Simulation summary

Q: What does PET-OMAD-S+D3(BJ) (machine-learned potential) give for Sb2Se2Te (space group R3m)?
A: The mean atomic volume is 26.4 A^3/atom.
In the lab, it shows a volume of 28.79 Å³/atom (diffraction).

Task: estimate the vdW-DF-cx result for a two-dimensional crystal of WSSe (space group R3m) (3-layer stack) (remark: doubtful).
Answer: conduction band minimum below the vacuum level 3.44 eV

Q: What does r²SCAN give for a neutral Ge self-interstitial in Al$_2$Ga$_2$GeO$_8$ (space group C2/m) (supercell of 26 atoms)?
A: The computed largest spacing between adjacent energy levels near the Fermi level is 1.552 eV and the computed energy separation between the highest filled and lowest empty states is 1.552 eV.

Q: What does GGA-PBE give for a S substitutional on As in ordered InP$_{0.75}$As$_{0.25}$ (space group Amm2) (substituted fraction x = 1/4)?
A: The cell length a is 4.262 Å, the unit-cell edge length b is 8.480 Å, the cell parameter along the c axis is 12.02 Å, the mean distance between the dopant and its 4 nearest neighbours is 2.660 Å and the relative variation of the volume per atom is 0.426 %.